compound; symmetry; case; functional; remark; result; experiment
scandium indium aluminum nitride (Sc2InAl2N5); Imm2; (010) surface plane, film thickness 6.6 Å; r2SCAN; -; ionization energy 4.2 eV; -
rock-salt TiC; -; -; HSEsol; -; density of states within about 0.4 eV of the Fermi level 0.088 states/eV per atom; -
Sr4Mg5La; P4/mmm; (110) surface, 8.6 Å film; PBEsol; -; work function 2.9 eV; -
B1 CdSe; -; substitutional strontium impurity at the cadmium site, site fraction 1/16; r2SCAN; -; "lattice constant a 5.724 Å; mean distance from the doped site to its 6 nearest neighbours 3.000 Å; change in volume per atom 2.068 %"; -
HfSn3S6Se2; Pm; neutral tin monovacancy (next to 6 S), 24 atoms per supercell, pure elements as reference; rev-vdW-DF2; -; formation energy 3.0 eV; -
BSe; R3m; -; rVV10; -; volume 17 Å³ per atom; -
Co-Ni compound CoNi4; I4/m; -; PBEsol; -; "transverse speed of sound in a polycrystal 3.503 km/s; elastic Debye temperature 533.2 K"; -
Mn4Rh4Co3IrSi4; P-43m; -; PET-OMat-S (machine-learned potential); -; volume 13 Å³ per atom; -
Cr4Ni; Fmmm; -; r2SCAN; -; "lattice constant a 2.877 Å; lattice constant b 3.895 Å; lattice constant c 19.86 Å; density 7.958 g/cm³; mean distance to the nearest neighbour 2.421 Å; shortest distance between two atoms 2.421 Å"; -
SrMg2Y; P4/mmm; (110) surface, 5.6 Å film; optB88-vdW; -; density of states within about 0.2 eV of the Fermi level 1.017 states/eV per atom; -
YFeF6; Fm-3m; (001) surface, 8.2 Å film; HISS; -; largest spin moment on one atom 4.169 μB; -
Nb-Au compound NbAu2; P6/mmm; -; r2SCAN; -; "lattice constant a 4.661 Å; lattice constant c 2.747 Å"; a = 4.63, c = 2.73 Å (diffraction)
Mg-Ag-Al compound Mg3Ag4Al; R-3m; neutral magnesium on the silver site (8-fold site), 32-atom simulation cell; PBEsol; -; density of states within about 0.4 eV of the Fermi level 0.255 states/eV per atom; -
Hf2Ni2Au; P4/mbm; (100) surface, 6.9 Å film; MS-PBEl; doubtful: it includes the strain energy of another functional's geometry; surface energy 2.2 J/m²; -
Mg-Zr-Au-Ag compound MgZrAuAg; F-43m; substitutional hafnium impurity at the zirconium site, site fraction 1/8; rMS-RPBEl; -; density of states within about 0.4 eV of the Fermi level 0.468 states/eV per atom; -
Pt2Al3; P-3m1; V substituting for Al (11-fold site), 1 in 27; r2SCAN+rVV10; doubtful: it includes the strain energy of another functional's geometry; substitution energy 1.6 eV; -
Hf4GeC2P; P-6m2; (11-20) surface plane, film thickness 8.3 Å; HSE06; doubtful: it includes the strain energy of another functional's geometry; surface energy 2.4 J/m²; -
GaAl4As2Sb3; I-4m2; -; PBEsol; without LO-TO splitting; highest zone-center phonon 352 cm⁻¹; -
Hf-Ti-Ta-Fe compound HfTiTaFe; Fmmm; -; MS-PBEl; -; calculated band gap 0.0 eV; -
indium gallium aluminum arsenide (In2GaAlAs4); P-4m2; -; r2SCAN; -; "lattice constant a 4.158 Å; lattice constant c 11.80 Å"; -
zirconium tantalum carbide (ZrTaC2); P4/nmm; (001) surface plane, film thickness 9.1 Å; r2SCAN; -; surface energy 1.6 J/m²; -
zirconium titanium nickel antimonide (Zr3Ti3NiSb2); P31m; neutral titanium monovacancy, 27 atoms per supercell, pure elements as reference; PBEsol; -; formation energy 2.6 eV; -
yttrium gold aluminum silicide (Y3AuAl3Si2); P-62m; -; SevenNet-l3i5 (machine-learned potential); without LO-TO splitting; highest zone-center phonon 258 cm⁻¹; -
Sr3CaPd4Cu2Ge6; Cm; -; PET-OMat-S (machine-learned potential); -; "transverse speed of sound in a polycrystal 2.025 km/s; elastic Debye temperature 244.4 K"; -